DFT results

formula  symmetry  case  experiment  functional  cell volume per atom [Å³ per atom]
barium technetium hydride Ba2TcH7  #8  -  -  PBEsol  13.7
SnCaKRbO4  #10  +1.5% biaxial strain in the (001) plane  -  r2SCAN  15.7
ilmenite lithium metaniobate  -  -2% biaxial strain in the (11-20) plane  unstrained LiNbO3 (R-3): volume 11.26 Å³/atom (diffraction)  HSE06  10.8
rock salt lanthanum monoxide  #225  -1.5% biaxial strain in the (001) plane  -  PBEsol  16.2
Hg3BeTeS3  #160  -  -  optB88-vdW  25.4
B5N3PAs  #44  at 2 GPa  -  PET-OMat-S (machine-learned potential)  8.3
Na2CsH2F  #71  -  -  r2SCAN  18.6
rock-salt InN  Fm-3m  -0.8% biaxial strain in the (110) plane  unstrained InN (P63mc): volume 15.39 Å³/atom (diffraction)  PET-OMAD-S (machine-learned potential)  12.4
Al2In2N3Sb  #5  -  -  PET-OMAD-S (machine-learned potential)  16.2
hafnium tin nitride Hf2SnN  #166  -  -  HISS  16.7
Na2SbInTe4  P2/m  -  -  MACE-MPA-0 (machine-learned potential)  31.6
K2PtF6  Fm-3m  -  K2PtF6 (P-3m1): volume 14.81 Å³/atom (diffraction)  HSE06  16.6
scandium niobium phosphide ScNbP2  #166  -  -  r2SCAN  17.2
zirconium disulphide (ZrS2)  #166  -  -  r²SCAN+D3(BJ)  23.2
Al2GeO  I-42d  -  -  r²SCAN+rVV10  15.6
cesium gallium selenide CsGaSe2  #15  at 2 GPa  -  MACE-MPA-0 (machine-learned potential)  32.3